Computed values

With PET-MAD-S 1.6+D3(BJ) (machine-learned potential), we obtain for zinc-blende ZnSe a Hill shear modulus of 30.53 GPa, an E_Hill of 78.91 GPa, a single-crystal elastic constant C11 of 89.06 GPa, a single-crystal elastic constant C12 of 50.52 GPa and a single-crystal elastic constant C44 of 41.55 GPa. Measurements on ZnSe (F-43m) find a shear modulus of 29 GPa (polycrystal, 298 K), a Young's modulus of 69 GPa, a C11 of 85.9 GPa (zinc blende), a C12 of 50.2 GPa (cubic, single crystal, 298 K) and a C44 of 44 GPa (cubic, 293 K). With LDA, we obtain for NaTl3Li4S4 [P-43m] a calculated band-gap energy of 0.79 eV. Calculations on LaCuOS [P4/nmm, No. 129] (+1% biaxial strain in the (110) plane) with PBE yield a unit cell dimension a of 4.000 Å, a cell length c of 8.640 Å, a density of 6.019 g cm⁻³, a mean nearest-neighbour distance of 2.399 Å, a shortest Cu nearest-neighbour distance of 2.429 Å and a maximum first-shell bond length around copper of 2.429 Å. When unstrained LaCuOS (P4/nmm) is measured, a = 3.994, c = 8.521 Å. When unstrained LaCuOS (P4/nmm) is measured, the density is 6.14 g/cm³ (measured density). Calculations on Pb3Ge7 (lead germanide) [R3m, No. 160] with rev-vdW-DF2 yield an E_f of 0.20 eV atom⁻¹. With MACE-MPA-0+D3(BJ) (machine-learned potential), we obtain for Sb4S3Te3 [P2/m, No. 10] (remark: without LO-TO splitting) a highest Γ-point phonon frequency of 236 cm⁻¹. Calculations on NbTa2Si6 (niobium tantalum silicide) [C222, No. 21] (on the lattice of NbV2Si6) with rev-vdW-DF2 yield a calculated band-gap energy of 0.00 eV. With PBEsol, we obtain for wurtzite AlSb [P6_3mc, No. 186] a calculated E_g^dir of 0.951 eV. Measurements on AlSb (F-43m) find a smallest direct gap of 2.22 eV (300 K). With LDA, we obtain for intermetallic CoCu [Fd-3m, No. 227] (remark: doubtful: it includes the strain energy of another functional's geometry) an E_f of 0.14 eV atom⁻¹. With PBE, we obtain for TlAlSb2 (thallium aluminum antimonide) [P-4m2, No. 115] a volume of 34.6 Å³ per atom. Calculations on Hg2BiBr (mercury bismuth bromide) [R-3m, No. 166] (at 2 GPa) with r2SCAN yield a volume of 28.7 Å³ per atom. Calculations on an atomically thin sheet of MnBr2 (manganese bromide) (+0.5% biaxial strain in its plane) with r2SCAN yield an E_vac − E_CBM of 3.86 eV. Calculations on CaMgRb2F6 (calcium magnesium rubidium fluoride) [Fm-3m, No. 225] (+0.5% uniaxial strain along [001]) with HSE06@PBE yield a calculated band-gap energy of 8.90 eV. With MACE-MPA-0 (machine-learned potential), we obtain for Sn3Ge3N8 [Imm2] a bulk modulus B_0 of 189 GPa. With LDA, we obtain for K2ClF [P4/mmm, No. 123] a single-crystal elastic constant C13 of 8.73 GPa, a single-crystal elastic constant C33 of 67.00 GPa, a single-crystal elastic constant C44 of 8.32 GPa, a ν_H of 0.281, a longitudinal sound speed in the polycrystalline material of 4.502 km/s and a polycrystalline transverse sound velocity of 2.486 km/s. Calculations on α-GaPO4 [P3_121, No. 152] (at 4 GPa) with LDA yield a unit cell dimension a of 4.662 Å, a cell length c of 10.82 Å, a density of 4.030 g cm⁻³, a mean nearest-neighbour distance of 1.577 Å, a shortest O nearest-neighbour distance of 1.532 Å and a maximum first-shell bond length around oxygen of 1.534 Å. Measurements on GaPO4 (P3121) at ambient pressure find a = 4.873, c = 11.032 Å (173 K, diffraction) and a density of 3570 kg/m³, or 3.57 g/cm³. Calculations on Mg3Zn4O7 [R3m] (R3m order with 29% unlike pairs) with MACE-MPA-0 (machine-learned potential) yield a wavenumber of the lowest-lying optical phonon at the Brillouin zone centre (negative if imaginary) of 48.38 cm⁻¹.